YCu2Ga3 in No. 191 / PET-MAD-S 1.6 (machine-learned potential) / volume 16 Å³/atom
Au4AgIn in No. 12 / r²SCAN / volume 18 Å³/atom
CuNi4Al5 in No. 123 / DFT-LDA / volume 12 Å³/atom
Au2Br3Cl in No. 6, at 8 GPa / HSE06+D3(BJ) / volume 21 Å³/atom
Mg2HfO4 in C2/m, -0.75% biaxial strain in the (100) plane / SevenNet-l3i5 (machine-learned potential) / volume 13 Å³/atom
Hf2InB2 in No. 65 / HSE / volume 15 Å³/atom
NaLi2MoF6 in No. 148, +3% uniaxial strain along [0001] / r²SCAN / volume 12 Å³/atom
YMg3Pt4Sb4 in No. 215 / GGA-PBEsol / volume 21 Å³/atom
copper selenophosphate in No. 215, +1% biaxial strain in the (001) plane / r²SCAN / volume 21 Å³/atom; vs observed: unstrained Cu3PSe4 (Pmn21): volume = 20.45 Å³/atom (diffraction)
InAl3N2As2 in No. 8 / SCAN+rVV10 / volume 17 Å³/atom
ZrTiGe in P4/nmm / r²SCAN / volume 18 Å³/atom
tantalum monoxide in No. 129 / r²SCAN / volume 11 Å³/atom; vs observed: TaO (Fm-3m): volume = 10.50 Å³/atom (diffraction)
Nb2VMn in No. 225 / HSEsol / volume 14 Å³/atom
SnGe2Si5 in No. 160 / GGA-PBEsol / volume 22 Å³/atom
SnGeTe4 in No. 112 / HISS (remark: doubtful: it relaxed to a cell whose proportions differ from the given one's by over 8%) / volume 37 Å³/atom
gallium nitride, +1.2% uniaxial strain along [11-20] / HSE / volume 11 Å³/atom; vs observed: unstrained GaN (P63mc): volume = 11.52 Å³/atom (diffraction)